Y2ZnAl3 in P63/mmc, No. 194 by LDA => mean atomic volume 18.8 Å³ per atom
Mg4CdZnO6 in P-3m1, No. 164, -2.4% strain along [0001], no Poisson relaxation by LDA => calculated electronic band gap 2.43 eV
Mg2CdZnO4 in P-4m2, No. 115, P = 4 GPa by GW (G₀W₀@r2SCAN) => calculated electronic band gap 3.35 eV
Rb2LiInF6 in Fm-3m, No. 225 by HSE06 => a-axis lattice constant 8.463 Å, ρ 4.456 g/cm³, mean nearest-neighbour (NN) spacing 2.273 Å
Ba3OTe2 in P-3m1 by r2SCAN => formation energy per atom -2.15 eV atom⁻¹
Y3AuZn2 in P-3m1, No. 164 by r2SCAN => ab-plane electron-phonon resistivity at 300 K 46.48 μΩ cm, e-ph resistivity at 300 K (I ∥ c) 67.93 μΩ cm, total EPC strength λ 0.589, electron mean free path (EMFP) at 300 K 3.275 nm
YScAu4 in C2/m by PBEsol => formation energy per atom -0.85 eV atom⁻¹
MnFe2Ni in R-3m, No. 166 by MEAM (force field) => elastic stiffness constant C44 37.57 GPa, Poisson's ratio (Hill) 0.359, longitudinal wave speed c_L in a polycrystal 5.434 km s⁻¹, polycrystalline transverse sound velocity 2.546 km s⁻¹, elastic-constant Debye temperature T_D 375.0 K
B2 RhAl by RPA@PBEsol (remark: doubtful: it includes the strain energy of another functional's geometry) => formation energy per atom -1.11 eV atom⁻¹ [experimental value: formation enthalpy -212.7 kJ/mol (powder, direct synthesis calorimetry)]
BeHg2Te3 in P3m1 by r2SCAN+rVV10 (remark: doubtful: it includes the strain energy of another functional's geometry) => formation energy per atom -0.18 eV atom⁻¹
Ag2Ga2SeTe3 in C2 by r2SCAN => calculated minimum direct band gap 0.743 eV
Rb2SiH6 in Fm-3m, No. 225 by LDA => bulk modulus B_0 24 GPa
Ga2AlNP2 in I-4m2, No. 119 by PBEsol => elastic stiffness constant C13 79.04 GPa, elastic stiffness constant C33 154.6 GPa, elastic stiffness constant C44 68.13 GPa, Poisson's ratio (Hill) 0.273, Vickers hardness (empirical model) 8.497 GPa, longitudinal wave speed c_L in a polycrystal 6.748 km s⁻¹
Rh3Ir in Pm-3m, -1.5% uniaxial strain along [001] by PBEsol => mean atomic volume 13.5 Å³ per atom
K2NaLiZn2Te4 in C222, No. 21 by PBEsol => static dielectric constant 14.9
In3AlSbAs3 in Amm2 by PBEsol => lowest zone-centre optic mode frequency (negative when imaginary) 38.68 cm^-1
Ni3AgAu2In6 in R-3, +3% biaxial strain in the (0001) plane by r2SCAN => mean atomic volume 20.5 Å³ per atom
RhPtAl2 in Cmmm by HSE06 => formation energy per atom -1.22 eV atom⁻¹
Mg3ZnO4 in P4/nmm, No. 129 by HSE06 => mean atomic volume 9.4 Å³ per atom
LuInSe2 in R3m by HSE06 => a-axis lattice constant 4.052 Å, unit-cell parameter c 23.57 Å, ρ 6.656 g/cm³, mean nearest-neighbour (NN) spacing 2.936 Å, shortest In–neighbor distance in the first coordination shell 3.271 Å, longest In–neighbour distance in the first coordination sphere 3.353 Å
Ti3V3C5N in P4/mmm by r2SCAN => a-axis lattice constant 2.990 Å, unit-cell parameter c 12.64 Å, ρ 5.444 g/cm³, mean nearest-neighbour (NN) spacing 2.100 Å
BeHF in I212121, No. 24 by HSE06 => calculated minimum direct band gap 7.843 eV
MgGeP2O8 in C2/m, No. 12 by PBEsol (remark: without LO-TO splitting) => top zone-centre optical mode 1221 cm^-1
NbCu2 in P6/mmm by HSE06 (remark: without LO-TO splitting) => top zone-centre optical mode 238 cm^-1
MgScZnNi in F-43m by PET-OMat-S (machine-learned potential) => bulk modulus B_0 81 GPa
Ag2ZnSiSTe3 in Cm, No. 8 by r2SCAN+SOC => m_h* (harmonic average over directions) 0.488 mₑ
LaCu2Al3 in P6/mmm, No. 191 by PBEsol => electronic density of states near the Fermi level (within about 0.2 eV) 0.310 states/eV per atom, arithmetic mean of the Voigt and Reuss shear moduli 63.04 GPa, polycrystalline Young's modulus (Hill) 156.1 GPa, elastic stiffness constant C11 166.7 GPa, elastic stiffness constant C12 56.89 GPa, elastic stiffness constant C13 65.57 GPa
LaYPtPd in F-43m, No. 216 by OFR2 => formation energy per atom -0.95 eV atom⁻¹
CsK3H4O4 in P1, No. 1 by r2SCAN => ρ 2.910 g/cm³, mean nearest-neighbour (NN) spacing 1.537 Å, a-axis lattice constant 5.777 Å, unit-cell edge length b 5.815 Å, unit-cell parameter c 5.912 Å, average bond length from K to its 9 closest atoms 2.836 Å
Mn2Al2Ge in P-3m1, No. 164 by PBEsol => formation energy per atom -0.16 eV atom⁻¹
CaSn2Pb2S5 in Imm2, No. 44 by HSE06 => formation energy per atom -0.82 eV atom⁻¹
half-Heusler TiCoSb by PBEsol => mean atomic volume 16.4 Å³ per atom